zinc-blende AlAs (F-43m) (+0.75% uniaxial strain along [111]) was studied in RPBE, where its reciprocal of the direction-averaged inverse hole effective mass equals 0.240 m_0.

Within PBE, AuCuSn2 (Pnnm) (+2% uniaxial strain parallel to [010]) is found to have a calculated E_g of 0.00 eV.

Within PBE+D2, Ga2ScB3As6 (P3m1) is found to have a DOS near E_F (about ±0.4 eV) of 0.483 states/eV per atom.

Within r2SCAN, cattierite (CoS2) is found to have a DOS near E_F (about ±0.4 eV) of 0.335 states/eV per atom, a spin polarization near the Fermi level of 89.53 % and a max. atomic spin moment m_s of 0.937 Bohr magnetons. In the lab, it shows an ordered moment of 0.9 μB (pyrite type, for Co, neutron diffraction and NMR).

Within GW (G₀W₀@PBE), TiSiO4 (Cmmm) (+1% uniaxial strain parallel to [001]) is found to have a calculated direct gap E_g,dir of 2.693 eV.

SnO (Fm-3m) was studied in rev-vdW-DF2, where its V/N equals 16.5 Å³ per atom. In the lab, SnO (P4/nmm) shows a volume of 17.48 Å³/atom (diffraction).

Within LDA, Co2NiSi6 (I4/mmm) (+1.2% (001) biaxial strain) is found to have a DOS near E_F (about ±0.2 eV) of 0.258 states/eV per atom.

Al2PAs (R3m) was studied in LDA, where its V/N equals 21.2 Å³ per atom.